DFT results

AlBC (P-6m2) by MS2 → density of states within about 0.2 eV of the Fermi level 0.162 states/eV per atom, mean Fermi velocity 10.46 10⁵ m/s
Zr2SbSi3 (#12) by WC → density of states within about 0.4 eV of the Fermi level 0.433 states/eV per atom
PbBi2ZrO6 (#155) by rSCAN (remark: doubtful: it includes the strain energy of another functional's geometry) → formation energy -1.74 eV per atom
PbBiFeTiO6 (#44), (100)-plane biaxial strain: -1% by DFT (LDA) → largest spin moment on one atom 4.011 μB
Sr2TiNbO6 (P4/mmm) by MACE-MPA-0 (machine-learned potential) → elastic constant C44 76.34 GPa
In4GaAlSb6 (#6) by PET-OMat-S (machine-learned potential) → elastic Debye temperature 195.9 K
Li5ZrNAs2 (#123) by MACE-MPA-0 (machine-learned potential) → volume 15.2 Å³ per atom
HfNbTa2Mo4 (#123) by AM05 (remark: doubtful: it includes the strain energy of another functional's geometry) → formation energy -0.11 eV per atom
2H-WSe2, (0001)-plane biaxial strain: +3.6% by PBE+D3(BJ) (remark: without LO-TO splitting) → highest zone-center phonon 295 cm⁻¹; vs measured: unstrained WSe2 (P63/mmc): highest zone-centre phonon = 310 cm⁻¹ (resonant Raman scattering)
Ga6P5As (#25) by DFT (PBEsol) (remark: doubtful: it includes the strain energy of another functional's geometry) → formation energy -0.36 eV per atom
FeB-type TiSi (#62), (010)-plane biaxial strain: -0.8% by DFT (PBEsol) → density of states within about 0.2 eV of the Fermi level 0.282 states/eV per atom, energy relative to the unstrained cell 1.864 meV/atom, mean in-plane stress, positive in tension -2.461 GPa
BiSbSeTe2 (C2/m), C2/m order with 67% unlike pairs by PBE+D3(BJ) → energy relative to the C2/m order with 56% unlike pairs 0.825 meV/atom
orthorhombic FeSe2 by AM05 (remark: doubtful) → volume 15.8 Å³ per atom; vs measured: volume = 16.51 Å³/atom (148 K, diffraction)
Ag3NiAl4 (#146) by PW91 → theoretical band gap 0.00 eV
Ga3As2Sb (#44) by HSE06@PBE → theoretical band gap 0.80 eV
ordered HgSe0.5Te0.5 (#160) by DFT (PBEsol) → volume 31.8 Å³ per atom
BaPbTi2O6 (#8) by DFT (PBEsol) (remark: doubtful: it relaxed to a cell whose proportions differ from the given one's by over 8%) → volume 12.5 Å³ per atom
cubic perovskite CaRuO3 by RPBE → volume 12.4 Å³ per atom; vs measured: CaRuO3 (Pnma): volume = 11.29 Å³/atom (diffraction)
Ag3LiZn2S4 (#44), at 5 gigapascals by CHGNet 0.3.0+D3(BJ) (machine-learned potential) → volume 17.1 Å³ per atom
BaMnAsBi (#139) by DFT (PBE) → magnetic moment 0.00 μB per atom
MgGe2TiO5 (#156) by DFT (LDA) (remark: doubtful: it includes the strain energy of another functional's geometry) → formation energy -2.15 eV per atom
HfSSe (P-3m1) by HSEsol → theoretical band gap 0.76 eV
NaNbS2 (P63/mmc), -2.4% biaxial strain in the (10-10) plane by PET-MAD-S 1.6 (machine-learned potential) → lowest optical phonon at the zone centre (negative if imaginary) 60.59 cm⁻¹
ordered Ga0.2Al0.8P (#160) by GFN1-xTB (tight binding) → shear modulus (Hill average) 38.19 GPa, Young's modulus (Hill average) 96.64 GPa, elastic constant C11 127.2 GPa, elastic constant C12 43.25 GPa, elastic constant C13 35.40 GPa, elastic constant C33 135.0 GPa
Ni3Cu3Sn2 (#38), (100)-plane biaxial strain: -2.4% by RPBE → theoretical band gap 0.00 eV
ordered Zr1.5Ti0.5N (#74), Ima2 configuration by DFT (LDA) → density of states within about 0.4 eV of the Fermi level 0.527 states/eV per atom, energy relative to the Amm2 order 6.907 meV/atom
ordered Cd0.625Hg0.125Zn0.25Se (#156), -2% axial strain in the [0001] direction by Stillinger-Weber (force field) → energy relative to the unstrained cell 2.659 meV/atom, uniaxial stress, positive in tension -1.615 GPa
MnFe2Pd4Ni5 (#25), (001)-plane biaxial strain: -2% by DFT (LDA) → density of states within about 0.4 eV of the Fermi level 0.999 states/eV per atom, spin polarisation near the Fermi level -33.04 %, largest spin moment on one atom 3.310 μB
ordered AgInSe0.5Te1.5 (#38) by PBE+D3(BJ) (remark: doubtful: it includes the strain energy of another functional's geometry) → energy relative to the C2 order 57.94 meV/atom
NbSi7C4Ge4 (#156) by PET-OMAD-S (machine-learned potential) (remark: without LO-TO splitting) → highest zone-center phonon 836 cm⁻¹
I-AuBr, (001) plane strained biaxially by +3%, remaining dimensions unchanged by optB88-vdW → theoretical band gap 1.72 eV
InAgSi2O6 (#121) by revTPSS (remark: doubtful: the gap is so narrow that the bands may be inverted) → electron effective mass 0.35 electron masses